DFT results

Q: What does DFT-r2SCAN give for Cd2LaNaO4 (#15)?
A: The volume is 14.2 Å³/atom.

Q: What does DFT-r2SCAN give for PbGa2InSr (#119)?
A: The volume is 26.5 Å³/atom.

Q: What does DFT-r2SCAN give for AuPd3BaK (#160)?
A: The volume is 21.4 Å³/atom.

Task: estimate the r2SCAN+D4 result for BiSbSe3 (Pmn21).
Answer: volume 29.7 Å³/atom

Q: What does r2SCAN+rVV10 give for LaLiS2 (#10) (no spin)?
A: The volume is 25.1 Å³/atom.

Task: estimate the r2SCAN+rVV10 result for IrAsSe (#29).
Answer: volume 17.6 Å³/atom

Q: What does DFT-r2SCAN give for Cd2Cs (#64) (no spin)?
A: The volume is 39.7 Å³/atom.

Q: What does r2SCAN+rVV10 give for NaLi3Zn2I8 (P-4)?
A: The volume is 36.2 Å³/atom.

Q: What does r2SCAN+rVV10 give for germanium dichloride (#62)?
A: The volume is 24.8 Å³/atom.

Q: What does r2SCAN+rVV10 give for Si4O7S (#160)?
A: The volume is 22.7 Å³/atom.

Task: estimate the DFT-r2SCAN result for PtNa2H5 (#123).
Answer: volume 11.7 Å³/atom

Task: estimate the DFT-r2SCAN result for IrPtBa2N2 (#123).
Answer: volume 21.6 Å³/atom

Q: What does DFT-r2SCAN give for PtPdLi2H2 (#47)?
A: The volume is 9.8 Å³/atom.

Q: What does DFT-r2SCAN give for CoPdBeAl (P4mm)?
A: The volume is 11.4 Å³/atom.

Task: estimate the DFT-r2SCAN result for LiBe2F5 (C2).
Answer: volume 10.8 Å³/atom

Task: estimate the DFT-r2SCAN result for ZnAuLi (#156).
Answer: volume 14.9 Å³/atom

Q: What does r2SCAN+rVV10 give for Pb2BrCl3 (#31)?
A: The volume is 26.5 Å³/atom.

Q: What does DFT-r2SCAN give for rock-salt molybdenum monocarbide?
A: The volume is 10.4 Å³/atom.

Task: estimate the DFT-r2SCAN result for palladium diphosphide (#148).
Answer: volume 18.4 Å³/atom

Experiment gives Sr(SCN)2 (C2/c) a volume of 19.12 Å³/atom (diffraction).
Task: estimate the DFT-r2SCAN result for strontium thiocyanate (#15).
Answer: volume 19.2 Å³/atom

Task: estimate the DFT-r2SCAN result for Au2KCs (#225).
Answer: volume 35.1 Å³/atom

Task: estimate the r2SCAN+rVV10 result for Mn2I3Br (P3m1).
Answer: volume 31.7 Å³/atom

Task: estimate the DFT-r2SCAN result for RhLiSe2 (#164).
Answer: volume 18.0 Å³/atom

Task: estimate the DFT-r2SCAN result for GaZn5Nb2 (#139).
Answer: volume 14.9 Å³/atom

Q: What does r2SCAN+D4 give for LiICl4 (P-1)?
A: The volume is 25.2 Å³/atom.

When CdSe (P63mc) is measured, the volume is 28.05 Å³/atom (diffraction).
Q: What does r2SCAN+D4 give for zinc-blende cadmium selenide?
A: The volume is 28.5 Å³/atom.

As measured, RbSO2F (P21/m) has a volume of 19.46 Å³/atom (diffraction).
Task: estimate the DFT-r2SCAN result for RbSO2F (Cm).
Answer: volume 17.9 Å³/atom

In experiments on SnAuLi (P63/mmc), the volume is 19.01 Å³/atom (diffraction).
Task: estimate the DFT-r2SCAN result for SnAuLi (#216).
Answer: volume 21.1 Å³/atom

Experimentally, RbZnSO4Cl (P21/c) has a volume of 18.04 Å³/atom (diffraction).
Task: estimate the DFT-r2SCAN result for RbZnSO4Cl (#14).
Answer: volume 18.3 Å³/atom

Task: estimate the r2SCAN+rVV10 result for Cd5Hg3Zr (#42).
Answer: volume 21.4 Å³/atom

Q: What does r2SCAN+rVV10 give for Zr2PI2 (#164)?
A: The volume is 26.6 Å³/atom.

Task: estimate the r2SCAN+rVV10 result for half-Heusler AuLiSb.
Answer: volume 20.8 Å³/atom